Computed values

wurtzite CdTe [P63mc]
functional: PBEsol0
calculated smallest direct gap: 1.901 eV
experiment: CdTe (P63mc): band gap = 1.47 eV (film, UV-Vis absorption)

YIn7N8 [P4/mmm], at the lattice parameters of YSc7N8
functional: PBEsol
calculated smallest direct gap: 0.875 eV

NaHF2 (sodium bifluoride) [R-3m], -1.2% strain applied along the [0001] axis
functional: HSE06@PBE
calculated smallest direct gap: 9.066 eV

SrPbZr2O6 [P4/mmm]
functional: PBEsol
calculated smallest direct gap: 3.104 eV

ordered GaP0.4As0.6 [R3m], +2.25% strain applied along the [11-20] axis
functional: PBE+D3(BJ)
calculated smallest direct gap: 0.685 eV
experiment: unstrained GaP0.4As0.6 (alloy, F-43m): band gap = 1.91 eV (300 K)

ordered Sn0.5Si0.5O2 [Cmmm]
functional: GW (G0W0@LDA)
calculated smallest direct gap: 4.290 eV

Ba2LaSbO6 [R-3], +0.75% shear strain between [1-100] and [11-20]
functional: HSE06@PBE
remark: doubtful: the k-points may have missed a band edge, or a crossing of bands
calculated smallest direct gap: 6.040 eV

Mg2ScNbO6 [P4/mmm]
functional: PBEsol
calculated smallest direct gap: 1.756 eV

Ga2AlP3 [I-4m2], biaxial ε∥ = -1.5%, (001) plane
functional: r²SCAN+D4
calculated smallest direct gap: 2.160 eV

rutile TiO2 [P42/mnm], +2% uniaxial strain along [001], other dimensions held
functional: HSEsol
calculated smallest direct gap: 3.224 eV
experiment: unstrained TiO2 (rutile, P42/mnm): smallest direct gap = 3.2 eV

ordered In0.5Ga0.5N [Pmc2_1], uniaxial [001] strain of -1.5%, laterally clamped
functional: optB88-vdW
calculated smallest direct gap: 0.498 eV
experiment: In0.5Ga0.5N (alloy, wurtzite, P63mc): band gap = 1.75 eV (film, 295 K, optical absorption)

ordered Ta0.5Nb0.5VO5 [Amm2]
functional: HSE06
calculated smallest direct gap: 2.996 eV

BaPt2S3 [P4_12_12], biaxial ε∥ = +1.6%, (001) plane
functional: HSE06@PBE
calculated smallest direct gap: 2.267 eV

LiAgAu2Cl8 [P-1]
functional: r2SCAN
calculated smallest direct gap: 1.061 eV

ordered Cs3OI0.5Cl0.5 [P-6m2]
functional: HSE06@PBE
calculated smallest direct gap: 3.206 eV

Y2O2Te [I4/mmm], -1% biaxial strain in the (001) plane
functional: GW (G0W0@PBE)
calculated smallest direct gap: 3.393 eV

WS2 (tungsten disulfide) [P6_3/mmc], biaxial ε∥ = -3%, (0001) plane
functional: PBE0
calculated smallest direct gap: 3.574 eV
experiment: unstrained WS2 (P63/mmc): smallest direct gap = 1.97 eV (spectroscopic ellipsometry)

ordered PbS0.5Se0.5 [R-3m], under an applied pressure of 0.5 GPa
functional: PBE
calculated smallest direct gap: 0.188 eV
experiment: PbS0.5Se0.5 (alloy, Fm-3m) at ambient pressure: band gap = 0.33 eV (300 K)

CsSbSe2 [P2/c]
functional: r2SCAN
calculated smallest direct gap: 1.715 eV

ZrSnS4, free-standing 2D crystal, at the lattice parameters of TiSnS4
functional: HSE06
remark: doubtful: the step to a band edge, which was taken from another method's bands, may not hold here
calculated smallest direct gap: 1.902 eV

cubic lead zirconate [Pm-3m], under an applied pressure of 8 GPa
functional: LDA (VWN)
calculated smallest direct gap: 2.361 eV

Ga4Al2P5Sb [Cm], +0.8% biaxial strain in the (010) plane
functional: HSE06@PBE
calculated smallest direct gap: 1.290 eV

ordered W0.5Mo0.5SeTe [P-6m2]
functional: HSE06@PBE
calculated smallest direct gap: 1.313 eV

Ca2SnO4 (calcium orthostannate) [Pbam], at the lattice parameters of Ca2PbO4
functional: BLYP
calculated smallest direct gap: 2.584 eV
experiment: unstrained Ca2SnO4 (Pbam): band gap = 5.05 eV

PbSiF6 (lead fluorosilicate) [R-3], (10-10) plane strained biaxially by +1%, remaining dimensions unchanged
functional: HSE06@PBE
calculated smallest direct gap: 7.422 eV

HfGeSi2O8 [Pm]
functional: GW (G0W0@PBE)
calculated smallest direct gap: 3.960 eV

c-boron arsenide
functional: LDA
calculated smallest direct gap: 3.224 eV
experiment: smallest direct gap = 4.12 eV (298 K, ellipsometry)

rocksalt germanium telluride
functional: HSE06
calculated smallest direct gap: 0.340 eV

cubic perovskite lanthanum gallate, under an applied pressure of 6 GPa
functional: HSE06@PBE
calculated smallest direct gap: 5.350 eV
experiment: LaGaO3 (Pnma) at ambient pressure: band gap = 4.4 eV

open-framework silicon (Si24)
functional: LDA
calculated smallest direct gap: 0.496 eV
experiment: smallest direct gap = 1.51 eV (single crystal, optical absorption)

GeO2 (germanium dioxide) [P6_422]
functional: r2SCAN
calculated smallest direct gap: 3.990 eV
experiment: GeO2 (rutile, P42/mnm): band gap = 4.68 eV (10 K, optical absorption)

CdCl2 (cadmium chloride) [R-3m], at the lattice parameters of CdBr2
functional: PBE0@PBE
calculated smallest direct gap: 5.599 eV
experiment: unstrained CdCl2 (R-3m): band gap = 6.4 eV (single crystal, near-normal-incidence reflectance)